Compound; Space group; Functional; Result; experiment
BiCs2OF5; #107; PBEsol; electron effective mass 1.23 m_e; -
CN; Pnnm; PBEsol; "mean electronic relative permittivity 5.290; long-wavelength refractive index (mean over directions) 2.300"; CN (Pbca): refractive index = 1.462 (film, at 670 nm, 100 K, two-laser interferometry)